Crystal & Space group & System & Theory & Remark & Result & measured \\
\hline
LiPb & Fdd2 & - & PBE+D3(BJ) & doubtful & energy per atom referenced to the P$\bar{6}$m2 atomic arrangement -2.242 meV atom⁻¹ & - \\
intermetallic ScPdSn & F$\bar{4}$3m & fixed ThPdSn cell & LDA & - & lowest Γ-point phonon frequency excluding acoustic modes (imaginary reported as negative) 96.62 cm-1 & - \\
titanium molybdenum nitride Ti$_{2}$MoN$_{3}$ & I4/mmm & - & PBE & - & volume 9.8 Å^3/atom & - \\
hafnium titanate (HfTiO$_{4}$) & P2/c & - & r2SCAN & - & volume 10.4 Å^3/atom & - \\
cobalt palladium silicide CoPdSi$_{2}$ & P2$_{1}$ & ε$_{biax}$ = -1.5% in the (001) plane & PBE+rVV10L & - & DOS within ~0.2 eV of E$_{F}$ 0.412 states/eV per atom & - \\
half-Heusler lithium zinc phosphide & - & ε$_{biax}$ = -2% in the (001) plane & GW (G0W0@PBE) & - & calculated minimum direct band gap 2.334 eV & - \\
Ga1 In1 P1 Sb1 & Pmm2 & - & PBE & - & volume 28.1 Å^3/atom & - \\
bismuth scandate (BiScO$_{3}$) & R3c & (0001) biaxial strain, ε$_{∥}$ = -1.5%, ε$_{⊥}$ = 0 & mBJ & - & electron band mass 0.71 mₑ & - \\
cadmium indium hafnium oxide CdIn$_{2}$HfO$_{6}$ & P$\bar{6}$m2 & - & PBEsol & - & DOS within ~0.2 eV of E$_{F}$ 0.107 states/eV per atom & - \\
Ga5AlN5P & P3m1 & - & PET-OMAD-S (machine-learned potential) & - & enthalpy of formation -0.59 eV atom⁻¹ & - \\
ruthenium nickel silicide Ru$_{3}$NiSi$_{8}$ & R$\bar{3}$m & - & PBEsol & - & volume 14.3 Å^3/atom & - \\
intermetallic ZrTa & Pm$\bar{3}$m & - & r2SCAN & - & volume 20.2 Å^3/atom & - \\
intermetallic ZrTaCu$_{2}$ & P4mm & - & PBEsol & - & a 4.448 Å; c-axis length 9.468 Å; D$_{calc}$ 10.62 g/cm^3; avg. NN distance r$_{NN}$ 2.686 Å; minimum first-shell distance around Zr 2.707 Å; maximum distance from Zr to its first-shell neighbors 3.282 Å & - \\
intermetallic Ti$_{7}$V & P$\bar{6}$m2 & - & MACE-MPA-0 (machine-learned potential) & - & lowest Γ-point phonon frequency excluding acoustic modes (imaginary reported as negative) -41.21 cm-1 & - \\
zirconium titanium oxide Zr$_{4}$TiO$_{10}$ & R$\bar{3}$m & - & rigid-ion Morse (force field) & - & lowest Γ-point phonon frequency excluding acoustic modes (imaginary reported as negative) -83.78 cm-1 & - \\
intermetallic NaY$_{2}$Zn$_{8}$In & Pmm2 & - & PET-MAD-S 1.6 (machine-learned potential) & - & lowest Γ-point phonon frequency excluding acoustic modes (imaginary reported as negative) 38.07 cm-1 & - \\
Ge9 Si5 & R3m & ε$_{biax}$ = +0.8% in the (0001) plane & Tersoff (force field) & - & volume 21.9 Å^3/atom & - \\
rock-salt cadmium selenide & - & - & PBE & - & bulk elastic modulus 60 GPa & bulk modulus = 74 GPa (6-coordinate, high-pressure phase) \\
intermetallic Ti$_{2}$NiCu & P2$_{1}$/m & uniaxial [001] strain of -0.75% & LDA & - & a 6.039 Å; lattice constant b 3.029 Å; c-axis length 6.434 Å; D$_{calc}$ 6.982 g/cm^3; avg. NN distance r$_{NN}$ 2.473 Å; minimum first-shell distance around Cu 2.484 Å & - \\
Mg1 O6 Si2 Zn1 & C2/c & - & r2SCAN & - & minimum first-shell distance around Zn 1.936 Å; maximum distance from Zn to its first-shell neighbors 2.038 Å & - \\
LiNbO3-type nickel titanium oxide & - & - & mBJ & - & calculated minimum direct band gap 2.710 eV & - \\
CrNbCSi & R3m & +1% biaxial strain in the (0001) plane & PET-OMat-S (machine-learned potential) & - & volume 12.8 Å^3/atom & - \\
scandium niobium vanadium boride ScNb$_{2}$VB$_{4}$ & Pm & - & PBE & - & volume 11.2 Å^3/atom & - \\
hafnium vanadium oxide HfVO$_{4}$ & I4$_{1}$md & - & PBEsol & - & enthalpy of formation -2.98 eV atom⁻¹ & - \\
hafnium titanium sulfide HfTiS$_{4}$ & - & 2D sheet, fixed HfTiSe$_{4}$ cell & PBEsol & - & ionization potential (IP) 6.23 eV & - \\
intermetallic AgNi$_{2}$Sn & Fm$\bar{3}$m & - & SevenNet-l3i5 (machine-learned potential) & - & lowest Γ-point phonon frequency excluding acoustic modes (imaginary reported as negative) 121.9 cm-1 & - \\
lithium palladium oxide Li$_{2}$PdO$_{2}$ & Immm & ε$_{biax}$ = +1% in the (100) plane & RPBE & - & volume 11.3 Å^3/atom & unstrained Li2PdO2 (Immm): volume = 10.41 Å³/atom (diffraction) \\
Cd2 S1 Se1 & P3m1 & (0001) biaxial strain, ε$_{∥}$ = +2.25%, ε$_{⊥}$ = 0 & SevenNet-l3i5 (machine-learned potential) & - & strain energy E$_{s}$ 9.458 meV atom⁻¹; average in-plane stress (tensile positive) 2.292 GPa & - \\
copper bismuth hydride CuBiH$_{4}$ & Cmmm & - & LDA & - & N(E$_{F}$) 0.212 states/eV per atom & - \\
C1 Ge3 & P3m1 & - & PBEsol & - & enthalpy of formation 0.54 eV atom⁻¹ & - \\
ScAl3N4 & Pm-3m & +2% uniaxial strain along [110] & PBEsol & - & strain energy E$_{s}$ 5.130 meV atom⁻¹; longitudinal stress in uniaxial tension (+) or compression (−) 8.945 GPa & - \\
B2 N1 P1 & R3m & ε$_{biax}$ = +1.6% in the (11$\bar{2}$0) plane & PET-MAD-S 1.6 (machine-learned potential) & without LO-TO splitting & highest optical phonon frequency at Γ 979 cm-1 & - \\